## GeSeS (C2/c)
r2SCAN meta-GGA results
r2SCAN high-frequency relative permittivity: 5.52

## orthorhombic AlBiO3 (Pmc21)
r2SCAN meta-GGA results
r2SCAN high-frequency relative permittivity: 5.07

## monoclinic Ba3Li4N6Si2 (C2/m)
r2SCAN meta-GGA results
r2SCAN high-frequency relative permittivity: 5.42

## rhombohedral CsNdTe2 (R-3m)
r2SCAN meta-GGA results
r2SCAN high-frequency relative permittivity: 5.96

## monoclinic CdF11Mg4Na3O (Pm)
r2SCAN meta-GGA results
r2SCAN high-frequency relative permittivity: 2.17

## Cd2TeS (R3m)
r2SCAN meta-GGA results
r2SCAN high-frequency relative permittivity: 6.88

## Al2TeO6 (P-31m)
r2SCAN meta-GGA results
r2SCAN high-frequency relative permittivity: 3.74

## β-B2HfO5
r2SCAN meta-GGA results
r2SCAN high-frequency relative permittivity: 3.78

## chalcopyrite N2SnZn
r2SCAN meta-GGA results
r2SCAN high-frequency relative permittivity: 8.26

## orthorhombic Al2LiN6TaW2 (Cmcm)
r2SCAN meta-GGA results
r2SCAN high-frequency relative permittivity: 10.53

## BaLu2Se4 (Pnma)
r2SCAN meta-GGA results
r2SCAN high-frequency relative permittivity: 6.23

## monoclinic Cs2GaSSe4Ta (C2)
r2SCAN meta-GGA results
r2SCAN high-frequency relative permittivity: 5.55

## tetragonal HgMgP4Sn2 (I-4)
r2SCAN meta-GGA results
r2SCAN high-frequency relative permittivity: 10.48

## orthorhombic O2Zr (Pca21)
r2SCAN meta-GGA results
r2SCAN high-frequency relative permittivity: 5.04
measured: O2Zr (tetragonal, P42/nmc): electronic permittivity 4.9 (orientation average)

## tetragonal Al2Ir4Sb3Ta3 (P-42m)
r2SCAN meta-GGA results
r2SCAN high-frequency relative permittivity: 16.24

## orthorhombic CO4Sr2 (Pnma)
r2SCAN meta-GGA results
r2SCAN high-frequency relative permittivity: 3.25

## trigonal CdI (P-3m1)
r2SCAN meta-GGA results
r2SCAN high-frequency relative permittivity: 5.17

## orthorhombic BeN2Si (Pca21)
r2SCAN meta-GGA results
r2SCAN high-frequency relative permittivity: 4.29

## tetragonal CaO16Pb3W4 (P-4)
r2SCAN meta-GGA results
r2SCAN high-frequency relative permittivity: 4.35

## OsTeS (P213)
r2SCAN meta-GGA results
r2SCAN high-frequency relative permittivity: 15.26

## cubic Hg3S4Zn (P-43m)
r2SCAN meta-GGA results
r2SCAN high-frequency relative permittivity: 8.70

## orthorhombic B12Ca2O21Sr (Pmn21)
r2SCAN meta-GGA results
r2SCAN high-frequency relative permittivity: 3.03

## trigonal Ge9Se2 (P-3m1)
r2SCAN meta-GGA results
r2SCAN high-frequency relative permittivity: 17.17

## LaTaO4 (P21)
r2SCAN meta-GGA results
r2SCAN high-frequency relative permittivity: 4.71
measured: LaTaO4 (monoclinic P21/c): electronic permittivity 4.63 (ceramic, 300 K, infrared reflectivity fit)